AgH4WNS4 (I-4): calculated and measured properties

Lattice constant a. Calculations give 7.886 Å with r2SCAN+D3(BJ) and 7.973 Å with HSE06+D3. Experiment gives 7.971 Å (powder diffraction).

Lattice constant c. Calculations give 5.829 Å with r2SCAN+D3(BJ) and 5.87 Å with HSE06+D3. Measurements give 5.839 Å (powder diffraction).